First-principles data

Calculations on NaAlSi2C3 (P42/mmc) with HSE06 with spin-orbit coupling yield a minimum direct gap minus fundamental gap from HSE06 with spin-orbit coupling of 0.17 eV and an E$_{g}$(HSE06) − E$_{g}$(HSE06+SOC) of 0.00 eV.

With HSE06, we obtain for sodium calcium cobalt nitride (NaCa$_{2}$CoN$_{3}$) (Cmcm) a calculated bandgap of 1.38 eV.

Calculations on Al$_{15}$Zr$_{7}$HfLu$_{17}$C$_{32}$ (Cm) with r²SCAN yield a total magnetic moment per atom of 0.00 Bohr magnetons per atom.

With r²SCAN, we obtain for Sc$_{3}$CuGeS$_{7}$ (R$\bar{3}$) a calculated density of 3.25 g/cm3 and a cohesive energy of the solid of 4.80 eV atom⁻¹.

With r²SCAN, we obtain for ordered Ta$_{4}$Se$_{0.5}$S$_{0.5}$ (C2/m) a calculated density of 14.16 g/cm3, an energy above the lowest-energy combination of other phases of 78 meV atom⁻¹, a cohesive energy of the solid of 7.22 eV atom⁻¹ and a DOS at E$_{F}$ of 0.72 per eV per atom.

Calculations on Sn$_{2}$GeO$_{6}$ (P321) with r2SCAN+rVV10 yield a formation energy per atom of -1.92 eV atom⁻¹.

With r²SCAN, we obtain for a (001)-oriented surface of barium zirconium antimonide (BaZrSb) (P4/nmm) a work function φ of 2.00 eV.

Calculations on a (0001)-oriented surface of titanium tantalum mercury boride (Ti$_{4}$Ta$_{3}$Hg$_{2}$B$_{12}$) (P$\bar{3}$m1) with the study of adsorption in HSE06 (starting from r2SCAN's structures) yield a HSE06 adsorption energy of O of 2.30 eV.

Calculations on K2SrCu4O8 (Immm) with r²SCAN yield a calculated density of 3.97 g/cm3, an energy above the lowest-energy combination of other phases of 53 meV atom⁻¹ and a cohesive energy of the solid of 4.04 eV atom⁻¹.

With an optimally tuned hybrid (PBE-based), we obtain for tetragonal BiOI a tuned short-range Hartree–Fock exchange fraction of 34.4 % and a second central moment of the Wannier function used in the tuning procedure of 3.28 Å².

Calculations on sodium strontium manganese oxide (NaSr$_{5}$Mn$_{6}$O$_{18}$) (P6$_{3}$/mcm) with r²SCAN yield a shear modulus of 74 GPa and an elastic modulus (E) of 189 GPa.

Calculations on a (112)-oriented surface of ordered Ge$_{0.125}$Si$_{0.875}$ (I$\bar{4}$2m) with r2SCAN+rVV10 (remark: may be polar) yield a γ$_{surf}$ of 1.75 J m⁻².

Experiment gives FeO(OH) (Cmc21) a volume of 9.32 Å³/atom (diffraction). With r2SCAN+U, we obtain for FeO(OH) (P-1) an average volume per atom of 8.8 A^3/atom.

Calculations on SrCa4O4(O2) (I4/mmm) with r²SCAN yield a calculated density of 3.71 g/cm3, an energy above the lowest-energy combination of other phases of 43 meV atom⁻¹ and a cohesive energy of the solid of 5.33 eV atom⁻¹.

Calculations on zirconium germanide (Zr$_{5}$Ge$_{3}$) (I4/mcm) with r²SCAN yield a formation energy per atom of -0.82 eV atom⁻¹.

With r²SCAN, we obtain for barium vanadium rhenium oxide (Ba$_{2}$VReO$_{8}$) (I$\bar{4}$) a B$_{0}$ of 67 GPa.